We ran SevenNet-0 (machine-learned potential) on trigonal intermetallic BaSrPt in P3m1 and found that its cell volume per atom is 46.9 Å³ per atom.
We ran BEEF-vdW on Pd2B in Pnnm and found that its cell volume per atom is 13.1 Å³ per atom. Experiment gives it a volume of 12.47 Å³/atom (diffraction).
When tetragonal intermetallic Ni4PdGa3 in P4/mmm is calculated with r2SCAN meta-GGA, the cell volume per atom is 12.1 Å³ per atom.
We ran PET-MAD-S 1.6 (machine-learned potential) on CaRuC in P4/nmm and found that its cell volume per atom is 19.0 Å³ per atom.
We ran MACE-MPA-0 (machine-learned potential) on orthorhombic Ga2In6As4SbP3 in Fmm2 and found that its cell volume per atom is 27.7 Å³ per atom.
We ran SevenNet-0 (machine-learned potential) on orthorhombic GaIn3P3Sb in Amm2 and found that its cell volume per atom is 27.2 Å³ per atom.
We ran SevenNet-l3i5 (machine-learned potential) on orthorhombic Au2Ag2AsF in Fdd2 and found that its cell volume per atom is 18.9 Å³ per atom.
When tetragonal intermetallic Ti2In5 in P4/mbm is calculated with GGA-PBEsol, the cell volume per atom is 20.9 Å³ per atom.